Simulation summary

GeCdSeTe (P-6m2, #187), in the GeZnSeTe lattice by rev-vdW-DF2 => density of electronic states g(E) within roughly 0.2 eV on either side of the Fermi level 0.575 states/eV per atom
Pt<sub>3</sub>NiSi<sub>4</sub> (Pm, #6) by SevenNet-0 (machine-learned potential) (remark: without LO-TO splitting) => ω<sub>max</sub>(Γ) 359 cm⁻¹
α′-Ag3In (Pm-3m) by CHGNet 0.3.0 (machine-learned potential) (remark: without LO-TO splitting) => ω<sub>max</sub>(Γ) 105 cm⁻¹
Ni<sub>2</sub>AlAs (Pmc2<sub>1</sub>, #26), ε<sub>biax</sub> = +3% in the (100) plane, all other strains zero by PW91 => density of electronic states g(E) within roughly 0.2 eV on either side of the Fermi level 0.424 states/eV per atom, E<sub>strain</sub> 19.84 meV per atom, mean biaxial stress (tension positive) 7.195 GPa
BaFe<sub>2</sub>HfO<sub>6</sub> (R32, #155) by PBE (remark: not the ground state) => volume per atom 11.9 Å³/atom
GaAlO<sub>3</sub> (R3c, #161), (0001) in-plane biaxial strain of +2.4% by GW (G0W0 from PBE) => calculated lowest direct band-gap energy E<sub>dir</sub> 5.569 eV; vs measured: GaAlO3 (alloy, R-3c): band gap = 6.45 eV (film, XPS energy-loss onset)
ordered K<sub>2</sub>Zn<sub>0.5</sub>Hg<sub>0.5</sub>Cl<sub>4</sub> (Pm, #6) by HSE06@PBE => calculated band gap 4.46 eV
ordered GaP<sub>0.8</sub>As<sub>0.2</sub> (R3m, #160), uniaxial strain ∥ [1-100]: +1.6%, transverse dimensions constant by PBEsol => directional harmonic mean hole mass ⟨1/m<sub>h</sub>*⟩⁻¹ 0.184 mₑ, E<sub>strain</sub> 2.544 meV per atom, longitudinal stress in uniaxial tension (+) or compression (−) 2.444 GPa
MoCo<sub>2</sub>Al (Fm-3m, #225), uniaxial strain ε = +3% along [001] by r2SCAN => magnetic moment 0.74 μB per atom
ordered Ti<sub>2</sub>In<sub>0.5</sub>Al<sub>0.5</sub>N (P-6m2, #187) by PBEsol => volume per atom 13.5 Å³/atom
PbHgSSe (P3m1, #156), under 2 GPa pressure by PBE => volume per atom 32.0 Å³/atom
Y<sub>4</sub>Sb<sub>2</sub>Te<sub>3</sub> (P-43m, #215) by PBE => enthalpy of formation -0.77 eV atom⁻¹
InGa3O6 (R-3), R-3 order with 12% unlike pairs by PBEsol => volume per atom 10.5 Å³/atom
3C-SiC (F-43m), -3% biaxial strain in the (111) plane by PBEsol => electron band mass 0.29 mₑ; vs measured: unstrained SiC (zincblende, F-43m): electron mass = 0.31 m_e
high quartz (SiO<sub>2</sub>) by non-SCC DFTB (tight binding) => E − E(I-4m2) -6.33 meV per atom
SnP (I4mm) by PBEsol+D3(BJ) => density of electronic states g(E) within roughly 0.2 eV on either side of the Fermi level 0.259 states/eV per atom, avg. Fermi velocity v<sub>F</sub> 13.19 10⁵ m/s
In2GaAlN4 (I-4), +3% biaxial strain in the (001) plane, other dimensions held by SevenNet-0+D3(BJ) (machine-learned potential) => E<sub>strain</sub> 25.07 meV per atom, mean biaxial stress (tension positive) 9.533 GPa
LaLuO<sub>3</sub> (P3m1, #156), (0001) in-plane biaxial strain of +1% by MACE-MPA-0+D3(BJ) (machine-learned potential) => E<sub>strain</sub> 2.155 meV per atom, mean biaxial stress (tension positive) 2.380 GPa
BaSrCd4Si4 (Cm) by PET-OMat-S (machine-learned potential) => volume per atom 24.0 Å³/atom
WAlN2 (P3m1), +1.5% biaxial strain in the (0001) plane by PBE => a 3.042 Å, c lattice constant 5.754 Å, density ρ 8.600 g cm⁻³, average nearest-neighbor distance 1.917 Å, shortest Al–neighbor distance in the first coordination shell 1.865 Å, longest Al–neighbour distance in the first coordination sphere 1.894 Å
ordered InP<sub>0.5</sub>As<sub>0.5</sub> (P-4m2, #115), shear strain of +6.75% between the [001] and [100] directions by PBEsol => lowest optical-branch frequency at the BZ center (negative for an imaginary mode) 55.07 cm⁻¹
ordered CoNiGe<sub>0.5</sub>Si<sub>1.5</sub> (Pm, #6) by revPBE => density of electronic states g(E) within roughly 0.2 eV on either side of the Fermi level 0.356 states/eV per atom
wurtzite ZnS by MACE-MPA-0 (machine-learned potential) => C44 26.19 GPa, ν (Hill average) 0.304, longitudinal sound velocity v<sub>l</sub> (polycrystalline) 5.238 km s⁻¹, speed of sound (shear waves, polycrystal) 2.780 km s⁻¹, θ<sub>D</sub> from elastic constants 339.2 K; vs measured: C44 = 28.6 GPa, Poisson's ratio = 0.31 (single crystal); ZnS (F-43m): longitudinal speed of sound = 5.4 km/s (from the elastic moduli and density); ZnS (phase not stated): Debye temperature = 315 K (calorimetric, low-temperature limit); ZnS (sphalerite, F-43m): transverse speed of sound = 2.56 km/s (mean value for mineral)
CoFe (R-3m, #166) by RPBE => density of electronic states g(E) within roughly 0.4 eV on either side of the Fermi level 1.111 states/eV per atom, degree of spin polarisation around E<sub>F</sub> -42.85 %, maximum site-projected spin moment 2.489 Bohr magnetons; vs measured: CoFe (ordered CsCl type, Pm-3m): ordered moment = 3.05 μB (for Fe, approximate)